First-principles data

[PBE] M'-YTaO4 (space group P2/c, monoclinic), +2% uniaxial strain along [010]: elastic strain energy = 1.181 meV per atom, uniaxial stress σ (positive in tension) = 1.622 GPa
[PBE+D3(BJ)] α-LiAlO2 (space group R-3m), +1% biaxial strain in the (0001) plane (remark: without LO-TO splitting): maximum zone-center phonon frequency (no LO-TO splitting) = 706 cm^-1
[GLLB-SC] Ga3P2N (space group Cc, monoclinic): electron effective mass m* = 0.15 m0
[PBE+D3(BJ)] ordered Ga0.625Al0.375Se (space group P3m1, trigonal), +1% biaxial strain in the (0001) plane: cell volume per atom = 24.9 Å^3/atom
[PET-OMat-S (machine-learned potential)] Ru4GeSn (space group P-6): formation energy from the elements = 0.24 eV atom⁻¹
[PBEsol+U] CaCo2Se4 (space group Fd-3m, cubic): harmonic mean of the directional hole effective masses = 1.335 m0
[PBEsol] Hf2ZrV2S10 (space group R3m, rhombohedral): largest atomic spin magnetic moment = 1.608 Bohr magnetons
[PET-OMat-S (machine-learned potential)] Li2TaPO6 (space group R3, rhombohedral): wavenumber of the lowest-lying optical phonon at the Brillouin zone centre (negative if imaginary) = 171.3 cm^-1
[PBE] Ba2BiNbO6 (space group P4/mmm), at 12 GPa: theoretical VBM–CBM gap = 0.00 eV [observed: Ba2BiNbO6 (double perovskite, R-3): band gap = 2.8 eV (film, 300 K, UV-vis-NIR absorption)]
[GFN1-xTB (tight binding)] PbSi4C2Ge3 (space group R3m, rhombohedral), +2.4% biaxial strain in the (0001) plane, other dimensions held: DOS within ~0.2 eV of EF = 0.216 states/eV per atom
[revPBE] WPCl (space group P-6m2, hexagonal): DOS within ~0.2 eV of EF = 0.658 states/eV per atom
[r2SCAN] SnSi11 (space group P-4m2), +3% biaxial strain in the (001) plane: cell volume per atom = 21.9 Å^3/atom